{"formula": "monoclinic Y2ScGaN4", "sg": "Cm", "xc": "PET-OMAD-S+D3(BJ) (machine-learned potential)", "V/N [A^3/atom]": 12.2}
{"formula": "Cu3Ag3Sn2", "sg": "P4mm", "case": "-1.5% biaxial strain in the (001) plane", "xc": "r²SCAN", "V/N [A^3/atom]": 16.7}
{"formula": "Ta2O5", "sg": "Pmmn", "case": "+2.25% biaxial strain in the (010) plane", "xc": "GGA-PBE", "V/N [A^3/atom]": 14.5, "expt.": "unstrained Ta2O5 (Pmmm): volume = 12.73 Å³/atom (diffraction)"}
{"formula": "tetragonal CuAsS2", "sg": "P-4m2", "xc": "GGA-PBEsol", "V/N [A^3/atom]": 18.8}
{"formula": "hexagonal Mn2CoNiGe2", "sg": "P-6m2", "xc": "DFT-LDA", "V/N [A^3/atom]": 11.5}
{"formula": "hexagonal ordered Hf0.375Zr0.625N", "sg": "P-6m2", "case": "uniaxial strain ε = +1.5% along [0001]", "xc": "PET-OMAD-S (machine-learned potential)", "V/N [A^3/atom]": 11.7}
{"formula": "NaCl-type gallium monoarsenide", "xc": "GGA-PBE", "V/N [A^3/atom]": 20.2, "expt.": "GaAs (F-43m): volume = 22.59 Å³/atom (diffraction)"}
{"formula": "cubic SrVO3", "sg": "Pm-3m", "case": "under 12 GPa pressure", "xc": "SevenNet-l3i5 (machine-learned potential)", "V/N [A^3/atom]": 11.1, "expt.": "SrVO3 (Pm-3m) at ambient pressure: volume = 11.32 Å³/atom (diffraction)"}
{"formula": "Na2PtI6", "sg": "Fm-3m", "xc": "r²SCAN", "V/N [A^3/atom]": 38.4}
{"formula": "rock-salt burnt lime", "sg": "Fm-3m", "xc": "GGA-PBEsol", "V/N [A^3/atom]": 13.6, "expt.": "volume = 13.94 Å³/atom (298 K, diffraction)"}
{"formula": "wurtzite aluminium arsenide", "sg": "P63mc", "xc": "GGA-PBEsol", "V/N [A^3/atom]": 22.9, "expt.": "AlAs (F-43m): volume = 22.67 Å³/atom (diffraction)"}
{"formula": "smithsonite (ZnCO3)", "sg": "R-3c", "xc": "GGA-PBE", "V/N [A^3/atom]": 9.8, "expt.": "volume = 9.39 Å³/atom (diffraction)"}
{"formula": "orthorhombic Ba4AlSn3", "sg": "Pmm2", "xc": "RPBE", "V/N [A^3/atom]": 41.2}
{"formula": "orthorhombic ordered Ta1.5Nb1.5Ga", "sg": "Pmm2", "xc": "MACE-MPA-0 (machine-learned potential)", "V/N [A^3/atom]": 17.1}
{"formula": "hexagonal Ta4NbVN6", "sg": "P-6", "case": "under 5 GPa pressure", "xc": "GGA-PBEsol", "V/N [A^3/atom]": 10.7}
{"formula": "trigonal Au2CuInSn", "sg": "P3m1", "xc": "GGA-PBE", "V/N [A^3/atom]": 20.7}
{"formula": "trigonal GaBNP", "sg": "P3m1", "case": "under 10 GPa pressure", "xc": "MACE-MPA-0 (machine-learned potential)", "V/N [A^3/atom]": 11.2}
{"formula": "SrAl2TiO6", "sg": "P4/mmm", "xc": "MACE-MPA-0 (machine-learned potential)", "V/N [A^3/atom]": 10.1}
{"formula": "cubic TiNi4Al", "sg": "F-43m", "case": "(001) in-plane biaxial strain of -1.6%", "xc": "r²SCAN", "V/N [A^3/atom]": 11.8}
{"formula": "tetragonal Si2CGe", "sg": "P-4m2", "case": "(001) in-plane biaxial strain of -1%", "xc": "PET-OMat-S (machine-learned potential)", "V/N [A^3/atom]": 15.2}
{"formula": "zinc-blende aluminum monophosphide", "xc": "GFN1-xTB (tight binding)", "V/N [A^3/atom]": 21.5}
{"formula": "trigonal LaYIn2O6", "sg": "P3m1", "case": "under 9 GPa pressure", "xc": "GGA-PBEsol", "V/N [A^3/atom]": 12.6}
{"formula": "WC-type tantalum(III) nitride", "xc": "GGA-PBEsol", "V/N [A^3/atom]": 10.6, "expt.": "volume = 10.78 Å³/atom (diffraction)"}
{"formula": "orthorhombic YNiSi3", "sg": "Cmmm", "xc": "GGA-PBEsol", "V/N [A^3/atom]": 16.0, "expt.": "YNiSi3 (Amm2): volume = 16.59 Å³/atom (diffraction)"}